First-principles data

Compound	Symmetry	Case	Functional	Remark	Result	lab value
ZrTi2C3	I4/mmm	-	PET-OMat-S (machine-learned potential)	-	enthalpy of formation -0.81 eV/atom	-
fluorite-type scandium dihydride	Fm-3m	-	DFT-PBE	-	density of electronic states g(E) within roughly 0.2 eV on either side of the Fermi level 0.236 states/eV per atom; Fermi velocity averaged over the Fermi surface 5.624 10⁵ m/s	-
InAl3P4	P-43m	-	DFT-PBEsol	without LO-TO splitting	highest-frequency Γ mode without LO–TO splitting 423 cm^-1	-
Ti4CN3	Pm-3m	-	DFT-PBEsol	-	resistivity ρ at 300 K 15.1 μΩ-cm	-
Ga3AlP4	R3m	-	DFT-PBEsol	-	computed VBM–CBM gap 1.45 eV	-
RuAgPt2	P3m1	-	DFT-PBEsol	-	enthalpy of formation 0.17 eV/atom	-
α-gallium	-	+3.6% shear strain between [010] and [001]	SevenNet-l3i5 (machine-learned potential)	-	strain energy Es 0.904 meV per atom; shearing stress (τ) 0.388 GPa	-
rock-salt lithium bromide	-	-	PET-OMAD-S (machine-learned potential)	-	G_Hill 19.05 GPa; E_VRH 47.11 GPa; elastic stiffness constant C11 53.89 GPa; elastic stiffness constant C12 17.79 GPa; elastic stiffness constant C44 19.74 GPa; highest phonon frequency at q = 0 for the cell used in the calculation 211.0 cm^-1	shear modulus = 15.06 GPa (rock salt, 295 K, Hill average of single-crystal elastic constants, ultrasonic pulse), Young's modulus = 37.67 GPa (NaCl structure, polycrystal, 298 K, Voigt-Reuss-Hill average of single-crystal constants, from single-crystal elastic constants), C11 = 39.4 GPa (rocksalt), C12 = 18.8 GPa (rock salt, single crystal), C44 = 19.1 GPa (single crystal, 298 K)
GaAlPSb	P3m1	-	LAK	doubtful: it includes the strain energy of another functional's geometry	enthalpy of formation -0.36 eV/atom	-
AuCd-type MoPt	-	+2.25% biaxial strain in the (010) plane, other dimensions held	DFT-PBEsol	-	density of electronic states g(E) within roughly 0.2 eV on either side of the Fermi level 0.730 states/eV per atom; Fermi velocity averaged over the Fermi surface 3.832 10⁵ m/s; direction-averaged Drude plasma frequency 5.021 eV; ρ × λ (directional average) 9.482 10⁻¹⁶ Ω m²; strain energy Es 32.78 meV per atom; average in-plane stress (tensile positive) 14.78 GPa	-
CrB-type niobium monoboride	Cmcm	+1% uniaxial strain along [010], other dimensions held	SevenNet-0 (machine-learned potential)	without LO-TO splitting	highest-frequency Γ mode without LO–TO splitting 570 cm^-1	-
beta-cristobalite silicon dioxide	I-42d	-3% biaxial strain in the (001) plane	GLLB-SC	-	computed smallest valence-to-conduction band gap at the same k-point 10.43 eV	unstrained SiO2 (P42/mnm): optical gap = 8.75 eV (single crystal, 290 K, optical absorption threshold)
BeZnSeTe	P3m1	+0.75% biaxial strain in the (0001) plane	DFT-PBEsol	-	mean atomic volume 22.5 Å3/atom	-
L12 ScPd3	-	-	DFT-PBEsol	-	density of electronic states g(E) within roughly 0.2 eV on either side of the Fermi level 0.665 states/eV per atom; Fermi velocity averaged over the Fermi surface 3.630 10⁵ m/s; direction-averaged Drude plasma frequency 4.758 eV; ρ × λ (directional average) 11.38 10⁻¹⁶ Ω m²	-
Nb2CSn	P6_3/mmc	on the lattice of Nb2CAs	DFT-PBE	-	density of electronic states g(E) within roughly 0.2 eV on either side of the Fermi level 0.290 states/eV per atom	-
B2NP	P3m1	at 1.5 GPa	revPBE	-	computed VBM–CBM gap 0.51 eV	-
TiAgGa2	P3m1	on the lattice of TiAgAl2	DFT-PBEsol	-	density of electronic states g(E) within roughly 0.2 eV on either side of the Fermi level 0.819 states/eV per atom; Fermi velocity averaged over the Fermi surface 2.604 10⁵ m/s; direction-averaged Drude plasma frequency 3.892 eV; basal-plane Drude plasma energy ħω_p 4.224 eV; free-carrier plasma energy in the c direction 3.123 eV; ρ × λ (directional average) 11.43 10⁻¹⁶ Ω m²	-
ScAlN2	C2/m	-	DFT-PBEsol	-	mean atomic volume 11.5 Å3/atom	-
AlB2-type lutetium diboride	-	-	PET-OMAD-S (machine-learned potential)	-	elastic stiffness constant C44 148.8 GPa; ν_VRH 0.197; longitudinal wave speed cL in a polycrystal 6.002 km s⁻¹; polycrystalline transverse sound velocity 3.685 km s⁻¹; Debye characteristic temperature from elastic data 545.7 K	-
TiSi3C4	P-4m2	-	DFT (LDA)	-	reciprocal of the direction-averaged inverse hole effective mass 0.676 m0	-
calcite-type gallium borate	-	-	DFT (r2SCAN)	-	electron effective mass 0.56 m0	-
GaInSb2	C222	-	SevenNet-l3i5 (machine-learned potential)	-	lowest Γ-point phonon frequency excluding acoustic modes (imaginary reported as negative) 30.03 cm^-1	-
NaNCO	R3m	-	DFT (LDA)	-	mean atomic volume 13.0 Å3/atom	volume = 13.93 Å³/atom (diffraction)
C15 ScAl2	-	-	DFT-PBEsol	-	density of electronic states g(E) within roughly 0.2 eV on either side of the Fermi level 0.606 states/eV per atom; G_Hill 73.60 GPa; E_VRH 174.6 GPa; elastic stiffness constant C11 199.3 GPa; elastic stiffness constant C12 39.45 GPa; elastic stiffness constant C44 69.65 GPa	-
zinc telluride (ZnTe)	F-43m	at 0.5 GPa	PBE+U	-	electron effective mass 0.09 m0	ZnTe (F-43m) at ambient pressure: electron mass = 0.12 m_e (average weighted mass)
scandium phosphide (ScP)	Fm-3m	on the lattice of ScAs	DFT-PBEsol	-	electron-phonon coupling constant λ 0.131; average distance an electron travels between collisions at 300 K 24.03 nm	-
BaSrCd4As4	C2/m	-	DFT-PBE	-	polycrystalline transverse sound velocity 2.115 km s⁻¹; Debye characteristic temperature from elastic data 232.2 K	-
Ruddlesden-Popper strontium orthotitanate	-	-1% biaxial strain in the (001) plane	DFT (r2SCAN)	-	mean atomic volume 13.5 Å3/atom	unstrained Sr2TiO4 (I4/mmm): volume = 13.58 Å³/atom (diffraction)
IrCu	Pmmn	-	DFT-PBEsol	-	mean atomic volume 13.0 Å3/atom	-
GaBP2	P3m1	-	DFT-PBEsol	-	G_Hill 81.63 GPa; E_VRH 196.9 GPa; elastic stiffness constant C11 218.1 GPa; elastic stiffness constant C12 52.40 GPa; elastic stiffness constant C13 40.68 GPa	-
AgRh	P4/mmm	-	DFT-PBEsol	-	mean atomic volume 15.1 Å3/atom	-
SrMoSe4	I4_1/a	-	DFT-PBE	doubtful: it includes the strain energy of another functional's geometry	enthalpy of formation -0.82 eV/atom	-